DFT results

- fcc In, substitutional mercury (Hg$_{In}$), site fraction 1/27: DFT-LDA unit-cell parameter a 4.610 Å, mean distance between the dopant and its 12 nearest neighbours 3.245 Å, volumetric strain based on volume per atom -0.380 %
- In$_2$MnFeO$_6$ [P-6m2], mercury-for-indium substitution (Hg$_{In}$), site fraction 1/6: GGA-PBE (remark: not the ground state) unit-cell parameter a 3.411 Å, unit cell dimension c 11.96 Å, mean distance between the dopant and its 6 nearest neighbours 2.399 Å, volumetric strain based on volume per atom -0.521 %
- NbWSe$_2$Te$_2$ [P3m1]: rev-vdW-DF2 unit-cell parameter a 3.484 Å, unit cell dimension c 13.53 Å
- Ta2Nb3P5 [P-6m2]: GGA-PBEsol unit-cell parameter a 3.290 Å, unit cell dimension c 16.58 Å
- NbN [I4$_1$md], hafnium-for-niobium substitution (Hf$_{Nb}$), site fraction 1/18: r2SCAN meta-GGA unit-cell parameter a 2.906 Å, unit cell dimension c 10.34 Å, mean distance between the dopant and its 6 nearest neighbours 2.257 Å, volumetric strain based on volume per atom 0.421 %
- Sc$_3$In$_2$N$_5$ [C2/m], carbon-for-nitrogen substitution (C$_{N}$) (next to 4 In and 2 Sc), site fraction 1/15: GGA-PBE unit-cell parameter a 10.79 Å, lattice parameter b 3.248 Å, unit cell dimension c 7.958 Å, mean distance between the dopant and its 6 nearest neighbours 2.320 Å, volumetric strain based on volume per atom 0.835 %
- GeSiO$_4$ [Cmmm], +2% biaxial strain in the (001) plane, {001} in the parent tetragonal cell: GGA-PBEsol unit-cell parameter a 6.183 Å, lattice parameter b 6.252 Å, unit cell dimension c 2.769 Å
- Ta3AlC2 [P63/mmc], Fe substituting for Al, 25% Fe: GGA-PBE unit-cell parameter a 3.106 Å, unit cell dimension c 18.98 Å, mean distance between the dopant and its 12 nearest neighbours 2.879 Å, volumetric strain based on volume per atom -1.107 %
- VO$_2$(R), at a (001) biaxial strain of +2.4%: GGA-PBE unit-cell parameter a 4.696 Å, unit cell dimension c 2.805 Å; vs measured: unstrained VO2 (P42/mnm): a = 4.556, c = 2.86 Å (cell with a = b)
- SiSn [Ama2]: r2SCAN meta-GGA unit-cell parameter a 5.277 Å, lattice parameter b 6.451 Å, unit cell dimension c 10.31 Å
- Mg$_3$Cd$_3$SeTe$_5$ [P3m1], indium-for-cadmium substitution (In$_{Cd}$) (site 2 of 3), x_In = 11.1%: GGA-PBE unit-cell parameter a 4.597 Å, unit cell dimension c 22.58 Å, mean distance between the dopant and its 4 nearest neighbours 2.974 Å, volumetric strain based on volume per atom 1.014 %
- Cr3S4-type FeTi2S4 [C2/m]: GGA-PBE unit-cell parameter a 12.86 Å, lattice parameter b 3.365 Å, unit cell dimension c 5.910 Å, density ρ 4.072 g/cm^3, average nearest-neighbor distance 2.388 Å, β angle of the conventional unit cell 116.8 deg; vs measured: a = 5.95, b = 3.421, c = 11.497 Å (monoclinic Cr3S4-type, 300 K, I12/m1 setting, powder X-ray diffraction, on the paper's own axes), density = 3.95 g/cm³ (heideite)
- ferroelectric NaNO$_2$: GGA-PBE unit-cell parameter a 3.642 Å, lattice parameter b 5.475 Å, unit cell dimension c 5.609 Å, density ρ 2.048 g/cm^3, average nearest-neighbor distance 1.584 Å, minimum atomic pair distance r$_{min}$ 1.273 Å; vs measured: a = 3.518, b = 5.382, c = 5.535 Å (120 K, on the paper's own axes), density = 2.168 g/cm³ (β, 298 K)
- ZrSnS$_2$Te$_2$, 2D sheet: GGA-PBEsol unit-cell parameter a 3.754 Å, lattice parameter b 6.799 Å, average nearest-neighbor distance 2.650 Å, height difference Δz between the highest and lowest atoms 3.295 Å, mean bond length at the Te site for 3-fold coordination 2.944 Å
- Co$_2$NiCu [Pmm2], platinum-for-copper substitution (Pt$_{Cu}$), x_Pt = 12.5%: GGA-PBEsol unit-cell parameter a 2.473 Å, lattice parameter b 4.069 Å, unit cell dimension c 4.280 Å, mean distance between the dopant and its 12 nearest neighbours 2.518 Å, volumetric strain based on volume per atom 1.329 %
- shandite-type Rh$_3$Pb$_2$Se$_2$, arsenic-for-lead substitution (As$_{Pb}$) (6-fold site), site fraction 1/8: r2SCAN meta-GGA unit-cell parameter a 5.785 Å, unit cell dimension c 14.39 Å, mean distance between the dopant and its 6 nearest neighbours 2.647 Å, volumetric strain based on volume per atom -1.249 %
- diaspore (HAlO2) [Pnma]: GGA-PBEsol unit-cell parameter a 9.411 Å, lattice parameter b 2.847 Å, unit cell dimension c 4.361 Å; vs measured: a = 9.425 Å (Pbnm b is Pnma a, on the paper's own axes)
- MgZnO$_2$ [Pm], fluorine-for-oxygen substitution (F$_{O}$) (site 3 of 6), site fraction 1/12: GGA-PBEsol unit-cell parameter a 5.249 Å, lattice parameter b 3.042 Å, unit cell dimension c 7.424 Å, mean distance between the dopant and its 6 nearest neighbours 2.249 Å, volumetric strain based on volume per atom 3.510 %
- InGa$_2$Al$_2$As$_5$ [R3m], silicon-for-gallium substitution (Si$_{Ga}$) (site 1 of 2), x_Si = 16.7%: DFT-LDA unit-cell parameter a 4.052 Å, unit cell dimension c 49.32 Å, mean distance between the dopant and its 4 nearest neighbours 2.407 Å, volumetric strain based on volume per atom 0.149 %
- Cd$_5$Se$_2$Te$_3$ [I-4m2], antimony-for-cadmium substitution (Sb$_{Cd}$) (next to 4 Te), x_Sb = 10%: GGA-PBE unit-cell parameter a 4.558 Å, unit cell dimension c 33.14 Å, mean distance between the dopant and its 4 nearest neighbours 3.067 Å, volumetric strain based on volume per atom 2.575 %
- tetragonal SiS2 [I-42d]: GGA-PBEsol unit-cell parameter a 5.502 Å, unit cell dimension c 8.605 Å, density ρ 2.351 g/cm^3, average nearest-neighbor distance 2.141 Å, minimum atomic pair distance r$_{min}$ 2.141 Å; vs measured: a = 5.42, c = 8.718 Å (diffraction); SiS2 (Ibam): density = 2020 kg/m³ (298 K)
- FeB-type LaSi: GGA-PBEsol unit-cell parameter a 8.356 Å, lattice parameter b 3.962 Å, unit cell dimension c 5.983 Å; vs measured: a = 8.38, b = 3.99, c = 6.02 Å (diffraction, on the paper's own axes)
- TaMoN$_2$ [P-3m1], manganese-for-molybdenum substitution (Mn$_{Mo}$), site fraction 1/9: GGA-PBEsol unit-cell parameter a 2.871 Å, unit cell dimension c 5.706 Å, mean distance between the dopant and its 6 nearest neighbours 2.176 Å, volumetric strain based on volume per atom -0.257 %
- MoSeTe [P3m1]: rev-vdW-DF2 unit-cell parameter a 3.418 Å, unit cell dimension c 27.07 Å, density ρ 7.334 g/cm^3, average nearest-neighbor distance 2.611 Å, average layer spacing d$_{avg}$ 6.769 Å